DFT results

In the lab, HfO3Sr (Pnma) shows a = 5.765, b = 8.134, c = 5.752 Å (powder, neutron diffraction, on the paper's own axes). At the rev-vdW-DF2 level, orthorhombic perovskite HfO3Sr [Pnma] shows a cell length a of 5.808 Å, a b-axis lattice constant of 8.175 Å and a lattice constant c of 5.773 Å.

According to revPBE+D3, BaO5Tm2Zn [Pnma] (remark: 4f levels left out) has a calculated minimum direct band gap of 3.19 eV.

When BaO3Zr (Pm-3m) is measured, the band gap is 4.74 eV (cubic perovskite, UV-visible transmittance). At the HSEsol level, cubic perovskite BaO3Zr shows a calculated bandgap energy of 4.69 eV.

In the lab, AlC3Ta4 (P63/mmc) shows a bulk modulus of 260 GPa. According to BLYP, AlC3Ta4 MAX phase has a K_0 of 217 GPa.

Measurements on HoRh (Pm-3m) find a formation enthalpy of -174 kJ/mol (298 K, high temperature calorimetry). At the DFT-PBEsol level, HoRh [Pm-3m] shows a heat of formation of -0.87 eV per atom.

Experimentally, Al5O12Y3 (Ia-3d) has a longitudinal speed of sound of 8.6 km/s (Voigt-Reuss-Hill average of measured elastic constants), a transverse speed of sound of 4.95 km/s and a Debye temperature of 750 K (single crystal). According to r²SCAN+D3, YAG (Al5O12Y3) [Ia-3d] has a longitudinal acoustic velocity (v_L) of 8.66 km s⁻¹, a transverse speed of sound of 5.00 km s⁻¹ and a θ_Debye of 750 K.

As measured, F3In (R-3c) has a band gap of 8.2 eV. According to r²SCAN+rVV10, F3In [R-3c] has a calculated minimum direct band gap of 5.12 eV.

In experiments on Cu3Pd (Pm-3m), the volume is 12.56 Å³/atom (diffraction). According to r²SCAN-L, Cu3Au-type Cu3Pd has a volume per atom of 12.7 Å3/atom.

Experiment gives Cs2CdGe3Se8 (P212121) a = 7.705, b = 12.682, c = 17.821 Å (293 K, diffraction, on the paper's own axes). At the r²SCAN-L level, Cs2CdGe3Se8 [P212121] shows a cell length a of 7.787 Å, a b-axis lattice constant of 13.158 Å and a lattice constant c of 18.046 Å.

According to DFT-PBEsol, spinel CdS4Sc2 has a heat of formation of -1.60 eV per atom.

According to PBE+U, Bi3FeMo2O12 [C2/c] has a heat of formation of -1.80 eV per atom.

As measured, Ba3Gd2P4S16 (Pbcn) has a volume of 24.87 Å³/atom (293 K, diffraction). At the DFT-r2SCAN level, Ba3Gd2P4S16 [Pbcn] shows a volume per atom of 25.6 Å3/atom.

According to HSE06+D3, Ca3LiO6Os [R-3c] (remark: in its own antiferromagnetic order) has a magnetic moment of 0.00 μ_B/atom.

At the LAK level, Ba2CuTeO6 [C2/m] shows a heat of formation of -2.06 eV per atom.

Measurements on AgK2S4V (Fddd) find a volume of 26.18 Å³/atom (diffraction). According to DFT-HSE06, AgK2S4V [Fddd] has a volume per atom of 27.1 Å3/atom.

According to DFT-PBE, ZnCo2O4 [Fd-3m] has a heat of formation of -1.20 eV per atom.

At the DFT-r2SCAN level, wolframite-type InNbO4 shows an aggregate shear modulus of 68.0 GPa, an orientation-averaged Young's modulus of 181 GPa, a ν (polycrystalline) of 0.334, an elastic constant C11 of 269 GPa, an elastic constant C12 of 151 GPa and an elastic constant C13 of 154 GPa.

At the DFT-PBEsol level, Ti3O5(OH)2 [C2/m] shows a cell length a of 15.955 Å, a b-axis lattice constant of 3.736 Å, a lattice constant c of 9.377 Å and a β of 99.57 deg.

Measurements on Cr5Se8Tl (C2/m) find a = 18.699, b = 3.594, c = 8.942 Å (diffraction, on the paper's own axes). At the B3LYP level, Cr5Se8Tl [C2/m] shows a cell length a of 19.358 Å, a b-axis lattice constant of 3.733 Å, a lattice constant c of 9.344 Å and a β of 106.16 deg.

When EuMg2Sb2 (P-3m1) is measured, a = 4.653, c = 7.667 Å (trigonal CaAl2Si2-type, single crystal, 6.6 K, single-crystal neutron diffraction). According to PBE+D3, EuMg2Sb2 [P-3m1] has a cell length a of 4.656 Å and a lattice constant c of 7.505 Å.

When I4STl6 (P4/mnc) is measured, a = 9.176, c = 9.588 Å (293 K, diffraction). At the SCAN level, I4STl6 [P4/mnc] shows a cell length a of 9.273 Å and a lattice constant c of 9.716 Å.

At the PBE+D3 level, EuLiPSe4 [Ama2] shows a spin moment at the Eu site of 6.74 Bohr magnetons.

As measured, F3Sb (Ama2) has a cohesive energy of 3.66 eV per atom (heats of formation). According to DFT-r2SCAN, F3Sb [Ama2] has a cohesive energy per atom of 3.74 eV per atom.

Experimentally, O12P3RbTi2 (R-3c) has a bulk modulus of 104 GPa (R-3c, single crystal, high-pressure single-crystal XRD). At the DFT-PBEsol level, O12P3RbTi2 [R-3c] shows a K_0 of 121 GPa.

In the lab, YAu2 (I4/mmm) shows a = 3.691, c = 8.959 Å (MoSi2 type). According to DFT-PBEsol, YAu2 [I4/mmm] has a cell length a of 3.683 Å and a lattice constant c of 8.938 Å.

At the B3LYP level, FeLa4S10Sb2 [Pbcm] shows a spin moment at the Fe site of 3.33 Bohr magnetons.

Measurements on OSr (Fm-3m) find a shear modulus of 59 GPa (cubic, polycrystal, 293 K), a Young's modulus of 143 GPa (cubic, polycrystal, 293 K), a Poisson's ratio of 0.21 (cubic, 293 K, polycrystal average from single-crystal data), a C11 of 160.1 GPa (rock salt, single crystal) and a C12 of 46 GPa (298 K). At the PBE+D3 level, rock salt OSr shows an aggregate shear modulus of 58.5 GPa, an orientation-averaged Young's modulus of 144 GPa, a ν (polycrystalline) of 0.233, an elastic constant C11 of 178 GPa, an elastic constant C12 of 45.9 GPa and an elastic constant C13 of 45.9 GPa.

Experimentally, Re (P63/mmc) has a shear modulus of 181 GPa (polycrystal, 298 K), a Young's modulus of 470 GPa (hcp, 298 K), a Poisson's ratio of 0.26 (polycrystal, 298 K), a C11 of 612.5 GPa (single crystal, 300 K), a C12 of 270 GPa (single crystal, 298 K, adiabatic) and a C13 of 206 GPa (single crystal, 300 K). According to r²SCANh, hcp Re has an aggregate shear modulus of 194 GPa, an orientation-averaged Young's modulus of 501 GPa, a ν (polycrystalline) of 0.292, an elastic constant C11 of 698 GPa, an elastic constant C12 of 291 GPa and an elastic constant C13 of 219 GPa.

Experimentally, K2EuSiSe5 (P21/c) has a band gap of 2.0 eV (monoclinic). According to HSE06+D3, K2EuSiSe5 [P21/c] has a calculated minimum direct band gap of 2.22 eV.

When SnS (Pnma) is measured, the volume is 24.54 Å³/atom (diffraction). At the LAK level, alpha-SnS [Pnma] shows a volume per atom of 28.7 Å3/atom.

According to vdW-DF2, Nb2S11Tl4 [P-1] has a heat of formation of -0.68 eV per atom.

Experiment gives BaMnO3 (P63mc) a highest zone-centre phonon of 660 cm⁻¹ (single crystal, 295 K, Raman). At the optB88-vdW level, BaMnO3 [P6_3mc] (remark: without LO-TO splitting) shows a highest-frequency Γ mode without LO–TO splitting of 650 1/cm.